First-principles data

- orthorhombic TaWMo₂ [Cmm2, orthorhombic]: SevenNet-0 (machine-learned potential) ΔEf -0.14 eV/atom
- In3SbS4 [I-43m]: PET-MAD-S 1.6 (machine-learned potential) ΔEf -0.25 eV/atom
- TiPt₂S₂Se₄, 2D sheet: DFT (PBEsol) ΔEf -0.62 eV/atom
- rhombohedral SnCdSeTe [R3m, rhombohedral]: PET-MAD-S 1.6 (machine-learned potential) ΔEf -0.43 eV/atom
- monoclinic HfTaSSe₃ [Cm, monoclinic]: PET-OMAD-S (machine-learned potential) (remark: doubtful: it includes the strain energy of another functional's geometry) ΔEf -1.12 eV/atom
- Pd3Pt2NiSi3 [Pm]: DFT (r2SCAN) ΔEf -0.68 eV/atom
- cubic Sn₃SiC₄ [P4̄3m, cubic]: PET-MAD-S 1.6 (machine-learned potential) ΔEf 0.54 eV/atom
- rhombohedral Pt₃Te₃SeS₂ [R3, rhombohedral]: DFT (r2SCAN) (remark: doubtful: it includes the strain energy of another functional's geometry) ΔEf -0.38 eV/atom
- monoclinic InSc₂AlO₆ [Cm, monoclinic]: WC (remark: doubtful: it includes the strain energy of another functional's geometry) ΔEf -2.88 eV/atom
- monoclinic Nb₃Al₈ [C2/m, monoclinic]: r²SCAN+rVV10 (remark: doubtful: it includes the strain energy of another functional's geometry) ΔEf -0.39 eV/atom
- rhombohedral YScIn₂N₄ [R3m, rhombohedral]: RPBE (remark: doubtful: it includes the strain energy of another functional's geometry) ΔEf -0.56 eV/atom
- γ-GaSe [R3m, rhombohedral]: PBE+D3 (remark: doubtful: it includes the strain energy of another functional's geometry) ΔEf -0.60 eV/atom; vs measured: GaSe (phase not stated): formation enthalpy -161.2 kJ/mol
- hexagonal SiGeO₄ [P6₃mc, hexagonal]: DFT (PBEsol) (remark: doubtful: it includes the strain energy of another functional's geometry) ΔEf -2.21 eV/atom
- rhombohedral Pb₄S₂SeTe [R3m, rhombohedral]: DFT (r2SCAN) (remark: doubtful: it includes the strain energy of another functional's geometry) ΔEf -0.63 eV/atom
- trigonal BaSrMnSnO₆ [P3m1, trigonal]: DFT (PBE) ΔEf -2.09 eV/atom
- monoclinic W₃Ge₂Si₄ [C2/m, monoclinic]: DFT (PBE) ΔEf -0.18 eV/atom
- demicheleite-(Cl) (BiSCl) [Pnma, orthorhombic]: r²SCAN+D3(BJ) ΔEf -0.84 eV/atom; vs measured: formation enthalpy -207.5 kJ/mol, or -0.7169 eV/atom (powder, 298 K, decomposition pressure measurements)
- In2GaAlP4 [Cm]: r²SCAN+D4 ΔEf -0.48 eV/atom
- tetragonal SnSiO₄ [P4̄2₁m, tetragonal]: MACE-MPA-0+D3(BJ) (machine-learned potential) ΔEf -2.31 eV/atom
- 2H-WS₂, 2D sheet, 1-layer: rev-vdW-DF2 ΔEf -0.90 eV/atom
- trigonal NbMoW [P3̄m1, trigonal]: PET-MAD-S 1.6 (machine-learned potential) ΔEf -0.04 eV/atom
- monoclinic LaScNb₂O₈ [Cm, monoclinic]: DFT (r2SCAN) (remark: doubtful: it includes the strain energy of another functional's geometry) ΔEf -3.23 eV/atom
- orthorhombic Ti₂TaNbO₈ [Immm, orthorhombic]: MACE-MPA-0 (machine-learned potential) ΔEf -2.96 eV/atom
- monoclinic InAlS₃ [Cm, monoclinic]: r²SCAN+D4 (remark: doubtful: it includes the strain energy of another functional's geometry) ΔEf -0.98 eV/atom
- MnZnSe2 [P3m1]: DFT (PBE) (remark: doubtful: it includes the strain energy of another functional's geometry) ΔEf -0.53 eV/atom
- orthorhombic WP₂ [Cmc2₁, orthorhombic]: DFT (PBEsol) ΔEf -0.48 eV/atom
- NbSnPtSe₄S₂, 2D sheet: optB88-vdW ΔEf -0.43 eV/atom
- rhombohedral TiSiC₂ [R3m, rhombohedral]: DFT (PBE) ΔEf -0.10 eV/atom
- HgZnS2 [P3m1]: PET-OMat-S+D3(BJ) (machine-learned potential) ΔEf -0.50 eV/atom
- α-TiBr₃, 2D sheet, 1-layer: DFT (r2SCAN) (remark: doubtful: it includes the strain energy of another functional's geometry) ΔEf -1.56 eV/atom
- orthorhombic InGa₂N₃ [Cmc2₁, orthorhombic]: DFT-LDA (remark: doubtful: it includes the strain energy of another functional's geometry) ΔEf -0.75 eV/atom
- tetragonal Li₄BaSe₂I₂ [P4/mmm, tetragonal]: DFT (PBEsol) (remark: doubtful: it includes the strain energy of another functional's geometry) ΔEf -1.36 eV/atom